Computed values

crystal & symmetry & system & method & remark & calculated smallest direct gap [eV] & experiment \\
\hline
marcasite-type FeSe₂ & Pnnm & uniaxially strained by -1.2% along [010] & HSE06 & doubtful & 1.978 & - \\
HfZr₃O₈ & P-42m & +2% isotropic strain within the (001) plane & HSE06@PBE & - & 5.846 & - \\
cubic SrTiO₃ & - & +2% isotropic strain within the (001) plane & HSE06 & - & 3.534 & unstrained SrTiO3 (cubic perovskite, Pm-3m): smallest direct gap = 3.77 eV (single crystal, 300 K, spectroscopic ellipsometry) \\
PbTiO3 & R3m & - & GW (G0W0@LDA) & - & 3.679 & - \\
Al2PSb & R3m & -1% uniaxial strain along [0001] & HSE06@PBE & - & 1.011 & - \\
Li₃CuB₄C₄ & P2/m & - & AM05 & - & 0.410 & - \\
Y₂Sc₄GaN₇ & R3m & at the lattice parameters of Y₂Sc₄InN₇ & LDA & - & 0.921 & - \\
Mo₄Se₃S₅ & Cm & - & LDA & - & 1.322 & - \\
In₅Ga₃N₈ & P-4 & +1% isotropic strain within the (001) plane & r2SCAN & - & 0.315 & - \\
K₂LiVS₄ & Fddd & - & PBEsol & - & 1.497 & - \\
rhombohedral MoS₂ & - & - & GW (G0W0@PBE) & - & 2.210 & - \\
MgSnO3 & Pm-3m & - & PBE & - & 1.847 & - \\